{"compound": "beta-germanium telluride", "method": "DFT (PBEsol)", "remark": "doubtful: the gap is so narrow that the bands may be crossed or inverted", "computed band gap [eV]": 0.1, "lab value": "GeTe (amorphous): optical gap 0.7 eV (amorphous)"}
{"compound": "Co4HfNbSi4", "space_group": "Cmmm", "method": "PET-OMat-S (machine-learned potential)", "bulk elastic modulus [GPa]": 192}
{"compound": "ScZrVMn", "space_group": "Pmmm", "method": "SevenNet-l3i5 (machine-learned potential)", "remark": "not the ground state", "average volume per atom [Å³ per atom]": 18}
{"compound": "beta′-AuZn", "method": "r2SCAN meta-GGA", "N(E) within ~0.2 eV of EF [states/eV per atom]": 0.229, "mean carrier speed at the Fermi energy [10⁵ m/s]": 15.26}
{"compound": "SrLaFe2O6", "space_group": "P4/mmm", "system": "uniaxial strain ε = -1% along [001]", "method": "DFT (PBEsol)", "mean transverse strain ε_trans [%]": 0.296}
{"compound": "CoNiSi2Sb2", "space_group": "R3m", "method": "DFT-LDA", "ΔEf [eV per atom]": 0.0}
{"compound": "AuCuNiSn", "space_group": "Pmn2_1", "method": "PET-OMat-S (machine-learned potential)", "average volume per atom [Å³ per atom]": 15}
{"compound": "Ni2NBr", "space_group": "P3m1", "method": "DFT-LDA", "bulk elastic modulus [GPa]": 126}
{"compound": "GeBiGaSe4", "system": "freestanding sheet, keeping the GeBiSbSe4 lattice", "method": "r2SCAN meta-GGA", "computed direct band gap [eV]": 0.860}
{"compound": "ZnFeSe2", "space_group": "P-4m2", "method": "rev-vdW-DF2", "remark": "not the ground state", "crystallographic density Dx [g/cm3]": 5.334, "average nearest-neighbor distance ⟨dNN⟩ [Å]": 2.499, "unit-cell edge length a [Å]": 3.981, "c lattice constant [Å]": 5.483, "⟨dNN⟩ (Zn site, 8-fold coordination) [Å]": 2.657}
{"compound": "Ba2ScNbO6", "space_group": "P4/mmm", "system": "(001) in-plane biaxial strain of -2%", "method": "PET-OMat-S (machine-learned potential)", "average volume per atom [Å³ per atom]": 14}
{"compound": "ordered SnSe0.5S0.5", "system": "freestanding sheet, keeping the Ge2SeS lattice", "method": "rev-vdW-DF2", "EA [eV]": 3.4}
{"compound": "Nb2O5", "space_group": "I4/mmm", "system": "at 1.5 GPa", "method": "DFT (PBE)", "average volume per atom [Å³ per atom]": 19, "lab value": "Nb2O5 (C2/c) at ambient pressure: volume 11.91 Å³/atom (diffraction)"}
{"compound": "Na8Li3InPb4", "space_group": "P-6m2", "method": "PET-MAD-S 1.6 (machine-learned potential)", "remark": "without LO-TO splitting", "highest Γ-point phonon frequency [cm^-1]": 257}
{"compound": "wurtzite CdSe", "space_group": "P63mc", "system": "+1.2% biaxial strain in the (0001) plane", "method": "DFT (PBE)", "unit-cell edge length a [Å]": 4.440, "c lattice constant [Å]": 7.089, "crystallographic density Dx [g/cm3]": 5.252, "average nearest-neighbor distance ⟨dNN⟩ [Å]": 2.695, "shortest bond length from Cd to its first coordination sphere [Å]": 2.695, "longest Cd–neighbour distance in the first coordination sphere [Å]": 2.700, "lab value": "unstrained CdSe (P63mc): a = 6.05 Å; unstrained CdSe (hexagonal 6mm, P63mc): density 5684 kg/m³"}
{"compound": "NbCr3C4", "space_group": "C2/m", "system": "alternating spin-up and spin-down (010) planes", "method": "rev-vdW-DF2", "N(E) within ~0.4 eV of EF [states/eV per atom]": 0.797, "maximum local spin moment [μB]": 1.549}
{"compound": "anatase-type zirconia", "system": "(001) in-plane biaxial strain of -1%", "method": "DFT (PBEsol)", "remark": "without LO-TO splitting", "highest Γ-point phonon frequency [cm^-1]": 639, "lab value": "unstrained ZrO2 (monoclinic, P21/c): highest zone-centre phonon 757 cm⁻¹ (highest Raman-active mode, Raman spectroscopy)"}
{"compound": "ordered Sn0.5Ge0.5O", "space_group": "Pmc2_1", "method": "rev-vdW-DF2", "hole effective mass (harmonic mean over directions) [mₑ]": 0.573}
{"compound": "lanthanum oxyselenide", "space_group": "P-3m1", "method": "PET-OMat-S+D3(BJ) (machine-learned potential)", "average volume per atom [Å³ per atom]": 20, "lab value": "volume 20.44 Å³/atom (diffraction)"}
{"compound": "Ti5CN4", "space_group": "C2/m", "system": "sheared by +2.25% between the [001] and [010] axes", "method": "r2SCAN meta-GGA", "N(E) within ~0.2 eV of EF [states/eV per atom]": 0.348, "ΔE vs. the undeformed cell [meV atom⁻¹]": 3.283, "shear stress σs [GPa]": 4.862}
{"compound": "Sr2ZrNbO6", "space_group": "P4/mmm", "method": "PET-OMat-S (machine-learned potential)", "remark": "without LO-TO splitting", "highest Γ-point phonon frequency [cm^-1]": 750}
{"compound": "rhombohedral barium titanate", "system": "(0001) in-plane biaxial strain of -1%", "method": "PET-OMat-S (machine-learned potential)", "ΔE vs. the undeformed cell [meV atom⁻¹]": 2.392, "average in-plane stress (tensile positive) [GPa]": -2.901}
{"compound": "Rb4YCoO5", "space_group": "Cmcm", "method": "PBE+U", "magnetic moment per atom [μ_B/atom]": 0.0}
{"compound": "2H-YCuO2", "system": "at p = 6 GPa", "method": "DFT (PBE)", "remark": "without LO-TO splitting", "highest Γ-point phonon frequency [cm^-1]": 740}
{"compound": "CaSnZnO3", "space_group": "P4mm", "method": "MACE-MPA-0 (machine-learned potential)", "remark": "doubtful: it includes the strain energy of another functional's geometry", "ΔEf [eV per atom]": -1.8}
{"compound": "alpha-aluminum", "method": "r2SCAN meta-GGA", "bulk elastic modulus [GPa]": 93, "lab value": "bulk modulus 70 GPa"}
{"compound": "CuCo", "space_group": "R-3m", "method": "vdW-DF-cx", "magnetic moment per atom [μ_B/atom]": 0.7}
{"compound": "MoNbS4", "space_group": "P-6m2", "system": "(0001) in-plane biaxial strain of -1.2%", "method": "PBE+D3(BJ)", "unit-cell edge length a [Å]": 3.187, "c lattice constant [Å]": 12.00, "crystallographic density Dx [g/cm3]": 4.987, "average nearest-neighbor distance ⟨dNN⟩ [Å]": 2.425, "shortest bond length from S to its first coordination sphere [Å]": 2.406, "longest S–neighbour distance in the first coordination sphere [Å]": 2.444}
{"compound": "HfZr2TiO8", "space_group": "P2/m", "method": "PET-OMat-S (machine-learned potential)", "average volume per atom [Å³ per atom]": 12}
{"compound": "BaCdSb2", "space_group": "I4/mmm", "system": "(001) in-plane biaxial strain of -3%", "method": "RPBE", "ΔE vs. the undeformed cell [meV atom⁻¹]": 15.85, "average in-plane stress (tensile positive) [GPa]": -2.640}
{"compound": "Ag2CuSn", "space_group": "P3m1", "method": "PET-OMat-S (machine-learned potential)", "ΔEf [eV per atom]": 0.1}
{"compound": "AlCu", "space_group": "P4/mmm", "system": "+1.5% biaxial strain in the (001) plane", "method": "vdW-DF-cx", "average volume per atom [Å³ per atom]": 13, "lab value": "unstrained AlCu (C2/m): volume 14.03 Å³/atom (diffraction)"}